Simulation summary

Compound & Symmetry & System & lab value & Method & V/N [Å3/atom] \\
\hline
Ga$_{2}$PN & P4/mmm & - & - & hybrid DFT (HSE06) & 13.2 \\
Ba$_{2}$Y$_{2}$O$_{5}$ & C2/m & - & - & DFT (r2SCAN) & 17.4 \\
zircon-type ScVO4 & I41/amd & at 8 GPa & ScVO4 (I41/amd) at ambient pressure: volume = 11.79 Å³/atom (296 K, diffraction) & vdW-DF2 & 11.9 \\
CdMn$_{2}$TiO$_{6}$ & R3 & - & - & DFT (r2SCAN) & 10.9 \\
Hg$_{4}$RhNi & I4/mmm & - & - & HISS & 20.4 \\
Ra$_{3}$Sr$_{3}$Se$_{2}$O$_{4}$ & P$\bar{1}$ & - & - & DFT (PBEsol) & 26.5 \\
SnGeSSe & R3m & +4.5% biaxial strain in the (0001) plane & - & PET-OMAD-S (machine-learned potential) & 23.3 \\
AgSCO$_{3}$F$_{3}$ & R$\bar{3}$ & - & volume = 14.78 Å³/atom (100 K, diffraction) & SevenNet-0+D3(BJ) (machine-learned potential) & 14.4 \\
AgNbWAl9 & Fmm2 & - & - & DFT (PBEsol) & 15.6 \\
zincblende HgTe & - & at 6 GPa & HgTe (F-43m) at ambient pressure: volume = 34.01 Å³/atom (diffraction) & PET-OMat-S (machine-learned potential) & 32.5 \\
YHOSe & P2$_{1}$/m & -4.5% biaxial strain in the (001) plane & - & MACE-MPA-0+D3(BJ) (machine-learned potential) & 15.8 \\
InAl$_{3}$Ga$_{2}$N$_{6}$ & Cm & +1.5% biaxial strain in the (001) plane & - & DFT (PBEsol) & 11.7 \\
Mg5ZnO6 & P-3m1 & +2.25% biaxial strain in the (0001) plane & - & PET-OMat-S (machine-learned potential) & 10.1 \\
VRh & P2/m & - & VRh (P4/mmm): volume = 13.58 Å³/atom (diffraction) & PET-OMat-S (machine-learned potential) & 13.7 \\
CaAs$_{2}$ & P2$_{1}$/m & - & - & AM05 & 22.5 \\
Mn$_{4}$Pt$_{4}$BiSb$_{3}$ & P$\bar{4}$3m & - & - & DFT (r2SCAN) & 20.4 \\
Pb$_{4}$Hg$_{2}$SnTe$_{7}$ & R3m & - & - & MACE-MPA-0 (machine-learned potential) & 33.2 \\
Mo$_{4}$Si$_{2}$CN & P$\bar{3}$m1 & - & - & DFT (LDA) & 12.3 \\
BaSi6N8O & Imm2 & at 6 GPa & - & PET-MAD-S 1.6 (machine-learned potential) & 11.5 \\
Nb$_{2}$Mo$_{3}$ & R$\bar{3}$m & at 4 GPa & - & r2SCAN+D3(BJ) & 16.0 \\
ReB$_{2}$ & R$\bar{3}$m & +0.8% biaxial strain in the (10-10) plane & unstrained ReB2 (P63/mmc): volume = 9.08 Å³/atom (diffraction) & PET-OMAD-S (machine-learned potential) & 8.9 \\
HfPt3S6Se2 & P3m1 & - & - & rVV10 & 20.9 \\
HgSnAsSb & R3m & - & - & DFT (LDA) & 30.0 \\
Si$_{6}$GeCSn$_{4}$ & C2 & - & - & HISS & 22.2 \\